DFT results

Crystal	Symmetry	System	Theory	Remark	Result	experiment
rhombohedral SnSi₈C	R3m, No. 160	-	PET-OMat-S (machine-learned potential)	-	elastic stiffness constant C44 37.47 GPa; ν_H 0.281; estimated Vickers hardness (empirical correlation) 6.256 GPa; aggregate compressional wave velocity V_P 6.721 km s⁻¹; transverse wave speed c_T in a polycrystalline solid 3.710 km s⁻¹; Debye characteristic temperature from elastic data 456.5 K	-
cubic Sr₆ZrO₈	Fm3̄m, No. 225	under 4 GPa	DD-RSH-CAM	-	computed lowest direct band-gap energy E_dir 7.005 eV	-
tetragonal HfSnSe	P4/nmm, No. 129	-	PBEsol	-	arithmetic mean of the Voigt and Reuss shear moduli 55.89 GPa; E_Hill 143.1 GPa; elastic stiffness constant C11 173.0 GPa; elastic stiffness constant C12 87.86 GPa; elastic stiffness constant C13 55.39 GPa; elastic stiffness constant C33 234.6 GPa	-
monoclinic Ca₂LaYZn₂	Pm, No. 6	-	SevenNet-0 (machine-learned potential)	-	highest zone-center phonon frequency of the computed cell 151.8 cm-1; enthalpy of mixing ΔH_mix from the I4mm end members CaLaZn and CaYZn 4.837 meV/atom	-
WPt3	I4/mmm	at 5 GPa	PBEsol	-	density of states N(E) averaged over approximately E_F ± 0.2 eV 0.681 states/eV per atom; ⟨v_F⟩ 4.290 10⁵ m/s	-
rhombohedral Mg₂LaBiO₆	R3̄, No. 148	-	SevenNet-l3i5 (machine-learned potential)	-	incompressibility 116 GPa	-
monoclinic ScW₅	P2/m, No. 10	-	HSE06	-	average volume per atom 16.3 Å^3/atom	-
Heusler TiFe₂Ge	-	lattice parameters set to TiFe₂Si values	SCAN	-	highest spin moment of any atom 0.000 μ_B	-
Sr2Pd3In	R-3m	on the lattice of Ca2Pd3In	HSE06	-	lowest Γ-point phonon frequency excluding acoustic modes (imaginary reported as negative) 73.67 cm-1	-
Sc2In2Y3N7	R3m	-	r²SCAN	-	heat of formation -1.42 eV per atom	-
cubic Ni	Pm3̄n, No. 223	-	WC	-	density of states N(E) averaged over approximately E_F ± 0.2 eV 2.026 states/eV per atom; spin polarization near the Fermi level -79.37 %; highest spin moment of any atom 0.628 μ_B	Ni (Fm-3m): ordered moment 0.62 μB (for Ni, neutron scattering)
orthorhombic Sr₂BeAs₂	Cmc2₁, No. 36	-	PET-OMat-S (machine-learned potential)	without LO-TO splitting	highest Γ-point phonon frequency 507 cm-1	-
TiRuRhIn	F-43m	-	r²SCAN	doubtful	dimensionless electron–phonon coupling λ_el-ph 0.044; 300 K electron mean free path 54.37 nm	-
In2Ga5N4As3	Cm	-	HSE06	-	average volume per atom 16.7 Å^3/atom	-
SrCaAlGa	F-43m	-	r²SCAN	-	average volume per atom 27.5 Å^3/atom	-
tetragonal CsCaAs	P4/nmm, No. 129	-	PBEsol	without LO-TO splitting	highest Γ-point phonon frequency 217 cm-1	-